Compound; Symmetry; Case; Functional; Volume per atom [A^3/atom]; lab value
trigonal Ga5AlN6; P3m1; -; GGA-PBE; 11.6; -
TaHfS3Te; P3m1; at 0.5 GPa; PBE+D3(BJ); 21.5; -
rutile MnO2; -; -; PET-OMat-S (machine-learned potential); 9.8; volume = 9.21 Å³/atom (diffraction)
tetragonal In5Bi3; I4/mcm; at 1 GPa; r²SCAN; 28.3; -
orthorhombic TiWO5; Pmc21; -; SevenNet-0 (machine-learned potential); 17.0; -
trigonal Ge3Sb4; P31c; -; r²SCAN; 31.5; -
tetragonal TiWCo6; P4/mmm; -; EAM (force field); 12.5; -
orthorhombic CaCdAsBr; Pmm2; -; revTPSS; 35.4; -
hexagonal ordered Mg0.5Zn0.5; P63/mmc; +1.2% uniaxial strain along [0001]; MACE-MPA-0 (machine-learned potential); 18.2; -
monoclinic ordered PtSi0.25Ge0.75; Pm; -; GGA-PBE; 16.5; -
monoclinic Cr2F5; C2/c; -; GGA-PBE; 13.4; volume = 12.85 Å³/atom (diffraction)
FeF3; Pm-3m; +1.6% biaxial strain in the (001) plane; DFT-LDA; 14.1; unstrained FeF3 (R-3c): volume = 12.98 Å³/atom (diffraction)
zinc-blende AlSb; -; at 3 GPa; revTPSS; 28.1; AlSb (F-43m) at ambient pressure: volume = 28.86 Å³/atom (diffraction)
orthorhombic Ca3ZrSn2O9; Cmmm; -; r²SCAN; 13.4; -
cubic PtAu; Pm-3m; -; GGA-PBE; 16.7; -
hexagonal Zr3Al3C5; P63/mmc; -1% biaxial strain in the (0001) plane; r²SCAN; 12.0; -